Computed values

Crystal	Symmetry	System	Functional	Calculated minimum direct band gap [eV]	experiment
germanium dioxide	Pccn	-	RPBE	3.449	GeO2 (rutile, P42/mnm): band gap = 4.68 eV
rocksalt strontium telluride	-	-	GW (G0W0 from PBEsol)	3.534	smallest direct gap = 3.6 eV (optical spectroscopy)
Cd2BeS2Se	Imm2	-	HSE06@PBE	2.556	-
Sc$_2$PbZrO$_6$	Pmn2$_1$	+4.5% [100] uniaxial strain	GGA-PBE	3.212	-
WSeTe	-	nanosheet	PW91	1.284	-
Cd6ZnS7	Cm	+2.25% shear strain between [100] and [010]	GGA-PBEsol	1.058	-
hexagonal boron nitride	-	(0001) plane strained biaxially by +1.5%	HSE06@PBE	4.717	BN (hexagonal (layered), P63/mmc): smallest direct gap = 6.42 eV (film, 300 K, photocurrent excitation spectroscopy)
Sr$_2$TiSnO$_6$	Fm-3m	-	LAK	3.797	-
In$_2$GaScN$_4$	P3m1	-	B3LYP	2.408	-
ordered AlAs$_{0.5}$Sb$_{0.5}$	P3m1	in the Ga$_2$AsSb lattice	PBEsol0	1.826	-
LaYSc$_2$O$_6$	P-3m1	shear strain of +5.4% between the [11-20] and [0001] directions	GGA-PBEsol	3.229	-
ordered Hf$_{0.8}$Zr$_{0.2}$Se$_2$	P-3m1	(0001) plane strained biaxially by -1.6%	HSE06@PBE	2.087	-
YScIn$_2$N$_4$	P2/m	under uniaxial strain of +1% in the [100] direction, other dimensions fixed	GGA-PBEsol	2.099	-
rocksalt barium selenide	Fm-3m	-	GGA-PBEsol	2.027	smallest direct gap = 3.66 eV (NaCl type, single crystal, 2 K, direct gap at X point)
In$_2$AlP$_3$	P3m1	-	GGA-PBE	1.142	-
MgHgZnS3	P3m1	on the lattice of CdHgZnS3	PBE0@PBE	2.534	-
Pb$_2$SbBr	P3m1	-	HSE06 hybrid DFT	0.828	-
ScLuAl$_2$O$_6$	P2$_1$/c	-	r2SCAN meta-GGA	3.704	-
InScSi$_2$O$_7$	C2	-	GGA-PBEsol	3.334	-
calcium metatantalate	P4$_2$/mnm	-	HSE06@PBE	4.487	-
NaAg$_2$SbS$_4$	I-42m	-	HSE06@PBE	1.647	-
KCd4P3	R-3m	-1.5% biaxial strain in the (0001) plane	HSEsol	0.653	-
Cd$_3$ZnS$_2$Se$_2$	P3m1	-	HSE06 hybrid DFT	1.745	-
gold(III) oxide	Fdd2	-	HSE06@PBE	2.646	-
defect chalcopyrite mercury gallium selenide	-	(110)-plane biaxial strain: -3%, cell clamped out of plane	GGA-PBEsol	0.894	unstrained HgGa2Se4 (thiogallate, I-4): smallest direct gap = 1.95 eV (300 K, optical)
Janus SnSSe	P3m1	-	rev-vdW-DF2	1.085	-
zinc oxide	Fm-3m	in the NiO lattice	rSCAN	4.488	unstrained ZnO (P63mc): band gap = 3.37 eV (powder, 10 K, photoluminescence)
wurtzite gallium nitride	-	(11-20)-plane biaxial strain: +3%, cell clamped out of plane	HSE06@PBE	2.570	unstrained GaN (P63mc): band gap = 3.36 eV (bulk)
TaNbO$_5$	Cm	-	rSCAN	3.254	-
Li2O	Fm-3m	+3.6% biaxial strain in the (001) plane	GGA-PBEsol	4.831	-
calcite-type scandium borate	R-3c	-	GGA-PBE	4.135	-
H$_2$CdO$_2$	P-3m1	(0001) plane strained biaxially by -0.8%	GW (G0W0 from PBE)	3.798	-